Calculated properties

Compound, Symmetry, Case, measured, Functional, Result
CaZrPbO₅, "P-1, no. 2", -, -, EV93, electron effective mass 0.51 m_e
Ti₆O, "P-31m, no. 162", +2.4% uniaxial strain along [0001], -, GFN1-xTB (tight binding), "energy relative to the unstrained cell 5.652 meV/atom; uniaxial stress, positive in tension 4.000 GPa"
NbVPt₈, "Cmmm, no. 65", on the lattice of NbVAu8, -, GGA-PBEsol, density of states within about 0.2 eV of the Fermi level 1.228 states/eV per atom
RbScO₂, "P6₃/mmc, no. 194", at 3 GPa, -, G0W0+BSE, binding energy of the lowest direct exciton 0.579 eV; refractive index at 589 nm with excitons 2.026
palmierite-type Ba₃Nb₂O₈, -, -1% biaxial strain in the (10-10) plane, -, r²SCAN, "energy relative to the unstrained cell 1.622 meV/atom; mean in-plane stress, positive in tension -1.498 GPa"
VFeF₆, "R-3, no. 148", "+2% biaxial strain in the (0001) plane, other dimensions held", -, r²SCAN, lowest optical phonon at the zone centre (negative if imaginary) 98.35 cm⁻¹
YRuZn, "P-6m2, no. 187", -, -, HSE12s+SOC, calculated band gap 0.00 eV
Sr3CaN4H2, P1, -, -, BEEF-vdW, density of states within about 0.4 eV of the Fermi level 0.421 states/eV per atom; energy of mixing from Sr2N2H and Ca2N2H in the C2/c structure 5.861 meV/atom
WCu₂Ag, "P4/mmm, no. 123", -, -, HSE, elastic constant C13 110.4 GPa; elastic constant C33 191.8 GPa; elastic constant C44 72.71 GPa; Poisson's ratio (Hill average) 0.349; longitudinal speed of sound in a polycrystal 4.299 km/s; transverse speed of sound in a polycrystal 2.071 km/s
MnFeCoSn, "Pmmm, no. 47", -, "MnFeCoSn (alloy, F-43m): saturation moment per atom = 1.01 μB (SQUID magnetometry)", PBEsol+SOC, magnetic moment 1.49 μB/atom
ZnBeSe2, I-42d, +4.5% shear strain between [110] and [001], -, r2SCAN+D3(BJ), energy relative to the unstrained cell 6.763 meV/atom; shear stress 2.477 GPa
ZrTi₂Si₂, "P4/mbm, no. 127", -, -, HSE, density of states within about 0.2 eV of the Fermi level 0.592 states/eV per atom; shear modulus (Hill average) 103.3 GPa; Young's modulus (Hill average) 251.6 GPa; elastic constant C11 339.0 GPa; elastic constant C12 58.96 GPa; elastic constant C13 90.67 GPa